## γ-Ca2SiO4
HSE06 results
HSE06 Fermi surface complexity factor for electrons: 1
effective mass m* of electrons along the axis of smallest mass from the HSE06 hybrid functional: 0.54 m_e
HSE06 conduction-band effective mass in the heavy-mass direction: 0.62 m_e
minimum same-k energy spacing from the lowest conduction band to the next near the conduction band minimum in HSE06: 0.94 eV
assured HSE06 conduction-band complexity factor: 1
assured conduction-band density of states effective mass at the HSE06 level: 0.55 m_e

## A15 Mo3Ga in Pm-3n
r2SCAN results
magnetic moment: 0.00 Bohr magnetons per atom

## Co2Sn13 in P-1
r2SCAN results
mean atomic volume: 25.9 Å³/atom

## Pt3Ge2 in Cmcm, (100) surface
r2SCAN results
r2SCAN energy change on adsorption of CH4 without dissociation: -0.07 eV

## In3AsSe6 in P-1, (01-1) surface
r2SCAN+rVV10 results
remark: perhaps lowered by a distortion
E_surf: 0.30 J m-2

## Ti8Nb2CrSb5 in I422
r2SCAN results
heat of formation: -0.45 eV atom⁻¹

## inverse spinel Zn2SnO4 in Imma
r2SCAN results
electronic contribution to the dielectric constant from r2SCAN: 4.08
measured: Zn2SnO4 (Fd-3m): electronic permittivity 4.13 (film, optical reflectance)

## ScZr6N8 in Fm-3m, neutral vacancy on the N sublattice (VN), N-rich limit
r2SCAN results
defect formation enthalpy ΔH_f: 3.48 eV